| compound | space group | case | method | remark | calculated VBM–CBM gap [eV] | lab value |
|---|---|---|---|---|---|---|
| K2UO4 | I4/mmm | (001) surface, 19.8 Å film | HSE12 | - | 4.6 | - |
| Fe2P | Pnma | (001) surface plane, 12.9 Å slab | DFT-HSE06 | - | 0.0 | bulk Fe2P (P-62m): band gap = 0 eV (metallic, no gap) |
| In2Al5GaP6Sb2 | Cm | - | DFT-r2SCAN | - | 0.3 | - |
| ZrSn2S5Se | Cm | - | HSE06+D3 | - | 1.3 | - |
| BaCuAgO2 | C2/c | - | DFT-r2SCAN | - | 2.1 | - |
| WHg2TlF6 | Immm | (010) surface plane, 7.8 Å slab | OFR2 | - | 0.0 | - |
| NaRuPb2O6 | P21/c | (001) surface plane, 12.1 Å slab | DFT-HSE06 | - | 0.0 | - |
| HfSeTe | F-43m | - | MS2 | - | 0.0 | - |
| YSeF | P63/mmc | - | HISS+SOC | - | 3.0 | - |
| Ti2Pd2In | P4/mbm | (100) surface plane, 3.7 Å slab | DFT-r2SCAN | - | 0.0 | - |
| YHf4Ru5 | P4/mmm | (110) surface plane, 4.6 Å slab | DFT (LDA) | - | 0.0 | - |
| Rb2KOCl | Cmcm | - | DFT-HSE06 | - | 2.4 | - |
| Ba2MgH6 | Fm-3m | (111) surface, 18.4 Å film | rev-vdW-DF2 | - | 2.4 | - |
| HgTeSe2 | C2/m | freestanding sheet, 3-layer | r2SCAN+D3(BJ) | - | 0.9 | - |
| Rb2Cu2HfTe4 | C222 | - | SCAN | - | 1.6 | - |
| InVO4 | I41/a | - | PBEsol+U | - | 1.9 | - |
| Cs2CuAuBr6 | I4/mmm | (100) surface plane, 3.8 Å slab | HISS+SOC | - | 2.0 | - |
| ScAlTa2O8 | Cmmm | (010) surface, 10.1 Å film | DFT-HSE06 | - | 3.7 | - |
| Ru4Co | - | slab model of the (0001) surface, parent-cubic {111} orientation, thickness of about 11 Å, with replacement of the outermost ruthenium by copper | DFT-HSE06 | - | 0.0 | - |
| TiCuGeSi | P4/nmm | (100) surface, 7.2 Å film | DFT (LDA) | - | 0.0 | - |
| Ta3Au2 | I4/mmm | (001) surface, 22.8 Å film | DFT-HSE06 | - | 0.0 | - |
| V2OF4 | C2/c | - | DFT-r2SCAN | - | 1.0 | - |
| NbNi2Sn | Fm-3m | - | HSE12s | - | 0.0 | band gap = 0 eV (a metal, no gap) |
| NaO2Br | P21/c | (010) surface plane, 17.0 Å slab | DFT-HSE06 | - | 3.7 | - |
| MgAl2Se4 | R-3m | - | HSE03+SOC | - | 1.8 | - |
| GaAl2P2Sb | I-4m2 | (100) surface plane, 6.0 Å slab | HLE16 | doubtful: the gap is so narrow that the bands may be crossed or inverted | 0.1 | - |
| NiNb2S4Se2 | C2/m | freestanding sheet, 2-layer | HSE03 | - | 0.0 | - |
| GeSiCSn | Pmm2 | (010) surface plane, 5.6 Å slab | HSE12s | - | 0.0 | - |
| CdIn2SnAsP3 | Cm | - | DFT-PBEsol | - | 0.2 | - |
| SrFeO2Cl | C2/m | - | DFT-HSE06 | not the ground state | 2.7 | - |
| Ti5InBi2 | I4/mcm | (100) surface plane, 10.6 Å slab | DFT (LDA) | - | 0.0 | - |
| SnGeSe4 | P21/m | freestanding sheet, 2-layer | rev-vdW-DF2 | doubtful: the gap is so narrow that the bands may be crossed or inverted | 0.0 | - |